First-principles data

TiPtS3Te (P3m1) | r2SCAN+D3(BJ) | density 6.154 g/cm³ | mean distance to the nearest neighbour 2.476 Å | lattice constant a 3.602 Å | lattice constant c 11.21 Å | mean distance from the Ti site to its 6 nearest neighbours 2.467 Å
2H-ScCuO$_{2}$ (P6$_{3}$/mmc) | r2SCAN+D3(BJ)-ATM | lowest optical phonon at the zone centre (negative if imaginary) 50.69 cm⁻¹ | mean electronic relative permittivity 5.520 | long-wavelength refractive index (mean over directions) 2.349 | birefringence (extraordinary less ordinary index) -0.190
chalcopyrite AgGaSe2 (I-42d), +2.4% uniaxial strain along [110] | DFT-PBEsol (remark: without LO-TO splitting) | highest zone-center phonon 238 cm-1 [expt.: unstrained AgGaSe2 (I-42d): highest zone-centre phonon 254.8 cm⁻¹ (Raman scattering)]
Ta$_{2}$Nb$_{7}$ (C2/m), +2% biaxial strain in the (100) plane | HSE12s (remark: doubtful) | energy relative to the unstrained cell 3.050 meV/atom
Pd$_{3}$CuGa$_{2}$ (P4/mmm) | DFT-PBEsol | lowest optical phonon at the zone centre (negative if imaginary) 65.43 cm⁻¹
Mg4ZnSe5 (R3m), +3% uniaxial strain along [1-100] | DFT-PBEsol (remark: without LO-TO splitting) | highest zone-center phonon 324 cm-1
O (P3221) | rVV10 (remark: doubtful: it relaxed to a cell whose proportions differ from the given one's by over 8%; without LO-TO splitting) | highest zone-center phonon 949 cm-1
CdI2-type tin(IV) selenide, at 1 GPa | r2SCAN+D3(BJ) | lattice constant a 3.809 Å | lattice constant c 6.070 Å | density 6.024 g/cm³ | mean distance to the nearest neighbour 2.704 Å | shortest distance from Se to its first shell of neighbours 2.704 Å | longest distance from Se to its first shell of neighbours 2.704 Å [expt.: SnSe2 (P-3m1) at ambient pressure: a = 3.81, c = 6.14 Å (single crystal); SnSe2 (trigonal, P-3m1) at ambient pressure: density 6.01 g/cm³]